Computed values

Calculations on MgZr3Fe8 (space group R3m, No. 160) with DFT-r2SCAN yield a volume of 15 Å³ per atom. With r2SCAN+rVV10, we obtain for LaYO2Te (space group P4/nmm, No. 129) a volume of 21 Å³ per atom. Experiment gives Rb2TeO3 (C2/m) a volume of 22.73 Å³/atom (diffraction). Calculations on Rb2TeO3 (space group C2/m, No. 12) with r2SCAN+rVV10 yield a volume of 23 Å³ per atom. With DFT-r2SCAN, we obtain for CuGaF6 (space group R-3, No. 148) a volume of 11 Å³ per atom. In experiments on Na2CdSn (P63/mmc), the volume is 27.25 Å³/atom (diffraction). Calculations on Na2CdSn (space group P63/mmc) with rev-vdW-DF2 yield a volume of 27 Å³ per atom. With DFT-r2SCAN, we obtain for PtZnGe (space group Pnma, No. 62) a volume of 16 Å³ per atom. In experiments on CaTiO3 (Pnma), the volume is 11.18 Å³/atom (298 K, diffraction). With DFT-HSE06, we obtain for orthorhombic CaTiO3 a volume of 11 Å³ per atom. Calculations on YZrNbH3 (space group P4/nmm, No. 129) with DFT-r2SCAN yield a volume of 13 Å³ per atom. Calculations on NaCdP (space group P4/nmm, No. 129) with DFT-HSE06 yield a volume of 22 Å³ per atom. With DFT-r2SCAN, we obtain for La5DyAl2 (space group Pmmn, No. 59) a volume of 30 Å³ per atom. When Ca2InN (Cmcm) is measured, the volume is 22.16 Å³/atom (diffraction). Calculations on Ca2InN (space group Cmcm, No. 63) with DFT-r2SCAN yield a volume of 22 Å³ per atom. Calculations on Li2MgSiS4 (space group Pc, No. 7) with DFT-r2SCAN yield a volume of 20 Å³ per atom.